Experiment gives unstrained CuScO2 (R-3m) a volume of 12.75 Å³/atom (diffraction). When delafossite CuScO₂ (space group No. 166) (-0.8% uniaxial strain along [1-100]) is calculated with r2SCAN+D3(BJ)-ATM, the volume per atom is 12.6 Å^3/atom. When Mo₄Ti₃ (space group No. 160) is calculated with r2SCAN, the volume per atom is 15.8 Å^3/atom. Experiment gives unstrained GaSe (P63/mmc) a volume of 24.13 Å³/atom (diffraction). When γ′-gallium selenide (space group No. 166) (-3% biaxial strain in the (0001) plane) is calculated with HSE06+D3, the volume per atom is 24.0 Å^3/atom. When AgCu₃ (space group No. 139) is calculated with TM, the volume per atom is 12.7 Å^3/atom. We ran PBEsol on RhFe₂Mn (space group No. 139) (remark: doubtful: the run may have ended in a false, metastable or unconverged electronic or spin state) and found that its volume per atom is 11.0 Å^3/atom. Experiment gives ZrSi2 (Cmcm) at ambient pressure a volume of 16.79 Å³/atom (diffraction). We ran MS-PBEl on ZrSi₂ (zirconium disilicide) (space group No. 63) (at 6 GPa) and found that its volume per atom is 16.0 Å^3/atom. We ran r2SCAN on Al₄CuTi (space group No. 156) and found that its volume per atom is 15.4 Å^3/atom. We ran r2SCAN on In4SbPBi2 (space group I-4) (+1% biaxial strain in the (001) plane) and found that its volume per atom is 34.4 Å^3/atom. Measurements on BP (F-43m) find a volume of 11.68 Å³/atom (diffraction). When BP (boron phosphide) (space group No. 187) is calculated with PET-OMat-S (machine-learned potential), the volume per atom is 10.5 Å^3/atom. Experimentally, SiO2 (P3221) has a volume of 12.58 Å³/atom (298 K, diffraction). When beta-cristobalite SiO2 (space group I-42d) is calculated with HSE06, the volume per atom is 15.5 Å^3/atom. When Ag3Si (space group C2/m) is calculated with HSE06, the volume per atom is 16.9 Å^3/atom. We ran LDA on ZnSrNBr (space group No. 166) and found that its volume per atom is 17.7 Å^3/atom. When Nb2O2IBr3 (space group P1) is calculated with HSE06+D3(BJ), the volume per atom is 22.9 Å^3/atom. When GaAu₃La₂ (space group No. 25) is calculated with HSE06, the volume per atom is 24.0 Å^3/atom. We ran rev-vdW-DF2 on CaSrI₄ (space group No. 10) (+2% biaxial strain in the (100) plane) and found that its volume per atom is 44.0 Å^3/atom. When CdCu₂GeSeTe₃ (space group No. 8) (+1.5% biaxial strain in the (001) plane) is calculated with PBEsol, the volume per atom is 26.8 Å^3/atom. We ran HISS+SOC on BiZnHf (space group No. 139) and found that its volume per atom is 22.5 Å^3/atom. Experimentally, CoSb3 (Im-3) at ambient pressure has a volume of 23.69 Å³/atom (diffraction). We ran PBEsol on CoSb3 (space group Im-3) (at 1.5 GPa) and found that its volume per atom is 22.3 Å^3/atom. In the lab, SrO (Fm-3m) shows a volume of 17.01 Å³/atom (diffraction). We ran PET-OMAD-S (machine-learned potential) on B1 strontium oxide and found that its volume per atom is 16.8 Å^3/atom. When InTl₂Sc₃Te₆ (space group No. 12) is calculated with PET-MAD-S 1.6 (machine-learned potential), the volume per atom is 31.3 Å^3/atom. We ran BEEF-vdW on AuGeTe4 (space group C2/m) (+1.2% biaxial strain in the (010) plane) and found that its volume per atom is 29.5 Å^3/atom. When MoTa₈W₃ (space group No. 71) (at 4 GPa) is calculated with EAM (force field), the volume per atom is 16.9 Å^3/atom. We ran HSE06 on GaInAg₂F₆ (space group No. 12) and found that its volume per atom is 15.3 Å^3/atom. When TiSiO4 (space group F-43m) is calculated with LDA, the volume per atom is 20.3 Å^3/atom. We ran AM05 on Zn₃Rh₂PtZr₃ (space group No. 189) and found that its volume per atom is 16.5 Å^3/atom. We ran BEEF-vdW on Sc₂Rb₂F₄BrCl₃ (space group No. 107) and found that its volume per atom is 25.1 Å^3/atom. When Sr2CuAgAl4Si2 (space group C2) is calculated with PBEsol (remark: doubtful: it relaxed to a cell whose proportions differ from the given one's by over 8%), the volume per atom is 19.5 Å^3/atom. We ran r2SCAN on Sr6As3P (space group Cm) (remark: doubtful: it relaxed to a cell whose proportions differ from the given one's by over 8%) and found that its volume per atom is 33.0 Å^3/atom. When Zn₄SeTe₃ (space group No. 166) is calculated with r2SCAN, the volume per atom is 22.3 Å^3/atom. We ran r2SCAN+rVV10 on ZnRh₂Ti (space group No. 123) and found that its volume per atom is 13.9 Å^3/atom. When Hf2Pt2ZnHg (space group C2/m) is calculated with HSE06, the volume per atom is 18.0 Å^3/atom. We ran PET-OMat-S (machine-learned potential) on AuGaSr₂N (space group No. 123) and found that its volume per atom is 23.4 Å^3/atom.